Computed values

Crystal & Symmetry & Case & Functional & Remark & Highest zone-center phonon frequency [cm⁻¹] & observed \\
\hline
Ag3 Co1 & #47 & - & EAM (force field) & without LO-TO splitting & 205 & - \\
Al3 As3 Ga2 Sb2 & #8 & - & PET-OMat-S (machine-learned potential) & without LO-TO splitting & 341 & - \\
w-AlN & - & -1.6% biaxial strain in the (0001) plane & SevenNet-l3i5 (machine-learned potential) & without LO-TO splitting & 743 & AlN (F-43m): highest zone-centre phonon 646 cm⁻¹ (film, infrared spectroscopic ellipsometry) \\
As1 K1 Mg1 & #129 & -1.5% biaxial strain in the (100) plane & PW91 & without LO-TO splitting & 316 & - \\
ScTaO4 & I-4m2 & - & MACE-MPA-0 (machine-learned potential) & without LO-TO splitting & 643 & - \\
tetragonal BaTiO3 & P4mm & at 8 GPa & PBEsol & without LO-TO splitting & 506 & BaTiO3 (tetragonal perovskite, P4mm) at ambient pressure: highest zone-centre phonon 520 cm⁻¹ (powder, 300 K, Raman spectroscopy) \\
As1 Ga1 In1 Sb1 & #156 & - & PBEsol & without LO-TO splitting & 238 & - \\
Cd6As3Bi & R-3m & - & MACE-MPA-0 (machine-learned potential) & without LO-TO splitting & 176 & - \\
Ge1 Si1 & #1 & - & GFN1-xTB (tight binding) & without LO-TO splitting & 369 & Si0.5Ge0.5 (diamond-type random alloy, Fd-3m): highest zone-centre phonon 490 cm⁻¹ (film, 300 K, Raman scattering) \\
Fe1 Sb1 Ta1 & #216 & on the lattice of VFeSb & LDA & without LO-TO splitting & 328 & - \\
Ba1 O1 & #129 & on the lattice of PbO & r2SCAN+rVV10 & without LO-TO splitting & 458 & unstrained Ba1 O1 (Fm-3m): highest zone-centre phonon 146 cm⁻¹ (infrared TO mode) \\
B1 In1 P1 Sb1 & #160 & - & PET-OMat-S+D3(BJ) (machine-learned potential) & without LO-TO splitting & 679 & - \\
S3 Sb2 & #12 & +1.5% biaxial strain in the (001) plane & r2SCAN+D3(BJ) & without LO-TO splitting & 340 & - \\
WC-type NbN & #187 & +2% uniaxial strain along [1-100] & PET-MAD-S 1.6 (machine-learned potential) & without LO-TO splitting & 517 & - \\
Ge4 Si3 Ta1 & #115 & - & GFN1-xTB (tight binding) & without LO-TO splitting & 346 & - \\
C2 Si1 Ti1 & #156 & - & PBE & without LO-TO splitting & 816 & - \\
B4 MgO & - & +1.6% uniaxial strain along [11-20], other dimensions held & PBEsol & without LO-TO splitting & 514 & unstrained MgO (rocksalt, Fm-3m): highest zone-centre phonon 401 cm⁻¹ (powder, IR absorption) \\
hexagonal MoP & - & -1% uniaxial strain along [11-20] & MACE-MPA-0 (machine-learned potential) & without LO-TO splitting & 229 & unstrained MoP (P-6m2): highest zone-centre phonon 409 cm⁻¹ (single crystal, Raman at room temperature) \\
Cu1 H2 K1 O2 & #5 & - & PBE+D3(BJ) & without LO-TO splitting & 3550 & - \\
tetragonal SnP & - & -3% biaxial strain in the (001) plane, other dimensions held & PBE & without LO-TO splitting & 244 & - \\
In2Ga3P5 & R3m & - & GFN1-xTB (tight binding) & without LO-TO splitting & 378 & - \\
Cd2Bi & P-6m2 & - & MACE-MPA-0 (machine-learned potential) & without LO-TO splitting & 89 & - \\
GaAlP2 & P-4m2 & - & PET-MAD-S 1.6 (machine-learned potential) & without LO-TO splitting & 429 & - \\
Ag2 Hg1 Si1 Te4 & #121 & - & PBEsol & without LO-TO splitting & 341 & - \\